HSE06 predicts that CdHgSSe (R3m) has a calculated band gap of 0.69 eV.
GW (G0W0@PBE) predicts that 2H-WSe2 (P63/mmc) has a calculated band gap of 1.23 eV. Experiment gives WSe2 (P63/mmc) a band gap of 1.2 eV (2H).
HSEsol predicts that InGaAl₂P₄ (Pm) (SL with (m, n) = (1, 1)) has a calculated band gap of 1.99 eV.
PBEsol gives L12 NbCo₃ a calculated band gap of 0.00 eV.
HSE06 predicts that an isolated sheet of VPO₃ (remark: doubtful: a missing or small moment may come from starting with too little spin, or none) has a calculated band gap of 0.73 eV.
WC gives MgCd₃Se₄ (P4̄3m) a calculated band gap of 0.82 eV.
PBEsol predicts that Hf₂GeSiO₈ (I4̄) has a calculated band gap of 4.61 eV.
WC predicts that Ca₂N (R3̄m) has a calculated band gap of 0.00 eV.
PBEsol+D3(BJ)+SOC gives CdHgTe₂ (P3m1) a calculated band gap of 0.00 eV.
HSE06@PBE gives an isolated sheet of BiSbTe₃ (two monolayers stacked with a 180° twist, tellurium above deeper-lying tellurium) a calculated band gap of 0.77 eV.
LAK gives GaAlSbAs (Pm) (SL with (m, n) = (1, 1)) a calculated band gap of 0.72 eV.
PBEsol+D3 gives In3GaTe2SeS (P3m1) (1 + 1 superlattice) a calculated band gap of 0.19 eV.
LDA predicts that an isolated sheet of BSb (bilayer, one layer rotated by 180°, Sb at the hollow site) has a calculated band gap of 0.00 eV.
HSE06@PBE predicts that rock-salt MgTe has a calculated band gap of 1.07 eV. When MgTe (phase not stated) is measured, the band gap is 3.49 eV.
r2SCAN predicts that Ti₄CN (I4̄m2) has a calculated band gap of 0.00 eV.
HSE06@PBE predicts that SiGeS₄ (Pccm) (SL with (m, n) = (1, 1)) has a calculated band gap of 3.26 eV.
PBEsol predicts that LaPd₂Ge₂ (I4/mmm) has a calculated band gap of 0.00 eV. In the lab, it shows a band gap of 0 eV (a metal, no gap).
WC gives Pb₄GeCSn₂ (P4̄m2) (SL with (m, n) = (1, 1)) a calculated band gap of 0.00 eV.
HSE03 predicts that an isolated sheet of GaS has a calculated band gap of 3.15 eV.
LDA gives ZrSnSe₂S₂ (Pm) (SL with (m, n) = (1, 1)) a calculated band gap of 0.00 eV.
LDA gives InGaN₂ (I4̄2d) a calculated band gap of 0.42 eV. Experimentally, In0.5Ga0.5N (alloy, wurtzite, P63mc) has a band gap of 1.75 eV (film, 295 K, optical absorption).
r2SCAN+D3(BJ) gives an isolated sheet of Sb₂Se₃ (two monolayers stacked with a 180° twist, selenium above deeper-lying selenium) a calculated band gap of 0.47 eV.
LDA predicts that HfZrTi₂Si₂Ge₂ (Pm) (SL with (m, n) = (1, 1)) has a calculated band gap of 0.00 eV.
PW91 predicts that FePt2Cu (P4/mmm) (remark: not the ground state) has a calculated band gap of 0.00 eV.
PBE+D3(BJ) predicts that Zn2PI (P3m1) has a calculated band gap of 0.82 eV.
PBEsol predicts that an isolated sheet of MnS₂ (bilayer, one layer rotated by 180°, S directly above S) has a calculated band gap of 0.00 eV.
LDA+SOC gives an isolated sheet of ZrSeTe (bilayer, parallel stacking, Se over Zr) a calculated band gap of 0.00 eV.
HSE06@PBE predicts that an isolated sheet of Cd₂AsI (bilayer, parallel stacking, I over As) has a calculated band gap of 0.77 eV.
PBEsol predicts that Hf₂ZrCN₂ (P3m1) has a calculated band gap of 0.00 eV.
PBEsol gives TiNbSi2 (Immm) a calculated band gap of 0.00 eV.
PBEsol+U gives MnNF (Cmmm) a calculated band gap of 0.00 eV.
PBEsol gives NbWS₃Te (P3m1) (SL with (m, n) = (1, 1)) a calculated band gap of 0.00 eV.